DFT results

When TiAu5 (space group P-62m) is calculated with HISS, the compression modulus is 159 GPa.
When GeSiC2 (space group P-4m2) (pressurized to 10 GPa) is calculated with HSE, the computed energy gap is 2.30 eV.
We ran r2SCAN+SOC on Zr2Ti3MoC6 (space group P4/mmm) and found that its volume per atom is 11.2 A^3/atom.
When Cu2Hg2Sc2TeS5 (space group P1) is calculated with HSE, the computed lowest direct bandgap is 1.567 eV.
When wolframite-type gallium tantalate (uniaxially strained by +0.5% along [100]) is calculated with DD-RSH-CAM, the computed energy gap is 6.42 eV. In experiments on unstrained GaTaO4 (P2/c), the band gap is 4.61 eV (powder, diffuse reflectance).
We ran HISS on Pb6SnS7 (space group R-3m) and found that its computed energy gap is 0.80 eV.
When Mg3BN3 (magnesium boron nitride) (space group P4/mmm) (pressurized to 10 GPa) is calculated with DFT-LDA (remark: without LO-TO splitting), the maximum zone-center phonon frequency (no LO-TO splitting) is 1819 cm^-1.
When Be4Se3O (space group P-43m) (uniaxial [110] strain of +2%, laterally clamped) is calculated with r²SCAN, the mean nearest-neighbor separation is 1.954 angstrom, the smallest first-neighbour distance of selenium is 2.219 angstrom and the largest Se–ligand distance in the first coordination shell is 2.241 angstrom.
We ran GGA-PBEsol on Ag4RhNi (space group I422) and found that its C44 is 35.81 GPa, its maximum local spin moment is 0.577 Bohr magnetons, its Drude plasma energy ħω_p averaged over directions is 5.042 eV, its ab-plane unscreened plasma frequency is 4.431 eV, its c-axis Drude plasma frequency is 6.082 eV and its direction-averaged resistivity scaling figure of merit (ρ0λ) is 10.86 10⁻¹⁶ Ω m².
When SrFeIrSe6 (space group P312) is calculated with HSE, the N(E) within ~0.2 eV of EF is 0.219 states/eV per atom, the spin polarization P close to the Fermi level is -44.58 % and the maximum local spin moment is 3.513 Bohr magnetons.
When SbNS2Cl6 (space group Immm) (pressurized to 0.5 GPa) is calculated with rVV10, the volume per atom is 24.7 A^3/atom. When SbNS2Cl6 (Immm) at ambient pressure is measured, the volume is 26.22 Å³/atom (diffraction).
When Sc2Te2O6ClF (space group Pm) is calculated with r²SCAN, the volume per atom is 17.5 A^3/atom.
When CuF3 (space group C2/m) (-2.4% biaxial strain in the (001) plane) is calculated with rVV10, the magnetic moment is 0.50 μB per atom.
We ran GGA-PBEsol on AuZn5 (space group P-62m) (-0.5% isotropic strain within the (0001) plane) and found that its volume per atom is 14.2 A^3/atom.
We ran r²SCAN on HfZr2Co3Zn3In3 (space group Imm2) (+1.5% isotropic strain within the (001) plane) and found that its computed energy gap is 0.00 eV.
When Cd2Zn2SSe3 (space group Amm2) is calculated with RS-DDH, the computed energy gap is 1.97 eV.
When Ca2BiIO6 (space group R3) is calculated with GAM, the ΘD (elastic) is 301.9 K.
We ran r²SCAN on CdPbPAs (space group R3m) and found that its N(E) within ~0.2 eV of EF is 0.124 states/eV per atom.
When hcp Rh (space group P63/mmc) is calculated with MN15-L, the N(E) within ~0.2 eV of EF is 1.653 states/eV per atom.
We ran GGA-PBEsol on BaGaPO (space group P3m1) and found that its C13 is 45.30 GPa, its C33 is 95.95 GPa, its C44 is 33.32 GPa, its polycrystalline Poisson's ratio ν (Hill average) is 0.298, its isotropic aggregate VP is 4.696 km s⁻¹ and its transverse sound velocity vt of the polycrystalline aggregate is 2.517 km s⁻¹.
When NiRu (space group Pm-3m) (lattice fixed to that of NiMn) is calculated with HISS (remark: doubtful; without LO-TO splitting), the maximum zone-center phonon frequency (no LO-TO splitting) is 278 cm^-1.
When Ta2NbSb (space group Ama2) is calculated with HSE, the computed energy gap is 0.00 eV.
We ran r²SCAN on CsRbTe2 (space group Pmc21) (+2% biaxial strain in the (001) plane) (remark: without LO-TO splitting) and found that its maximum zone-center phonon frequency (no LO-TO splitting) is 167 cm^-1.
When AlAsSiSe (space group P3m1) is calculated with PET-OMat-S+D3(BJ) (machine-learned potential), the maximum phonon frequency at Γ (simulation cell) is 490.8 cm^-1.
We ran HSE on NaAlPb2O6 (space group R3) and found that its lowest Γ-point phonon frequency excluding acoustic modes (imaginary reported as negative) is 127.6 cm^-1.
When Re5Ga (space group Cmmm) is calculated with LAK, the N(E) within ~0.2 eV of EF is 0.834 states/eV per atom.
When NiGaP (space group F-43m) is calculated with r2SCAN+rVV10, the ΔEf is -0.33 eV per atom.
We ran MACE-MPA-0 (machine-learned potential) on RuS2 (ruthenium disulfide) (space group P42/mnm) and found that its ΔEf is -0.26 eV per atom. Measurements on RuS2 (Pa-3) find a formation enthalpy of -49.2 kcal/mol (298 K).
When 2H-YCuO2 (pressurized to 10 GPa) is calculated with SCAN+rVV10, the computed energy gap is 2.99 eV. In the lab, YCuO2 (phase not stated) at ambient pressure shows an optical gap of 3.5 eV.
We ran GGA-PBEsol on ScY2LuO6 (space group P3m1) and found that its computed lowest direct bandgap is 4.197 eV.
When LaPt4Ag (space group F-43m) is calculated with GGA-PBEsol, the lowest Γ-point phonon frequency excluding acoustic modes (imaginary reported as negative) is 62.18 cm^-1, the λ is 0.698 and the conduction-electron mean free path at room temperature is 3.668 nm.
When SiB6 (silicon hexaboride) (space group Pm-3m) is calculated with r²SCAN (remark: doubtful: the gap is so narrow that the bands may be crossed or inverted), the computed lowest direct bandgap is 0.806 eV. Experiment gives SiB6 (Pnnm) a band gap of 0.5 eV (approximate).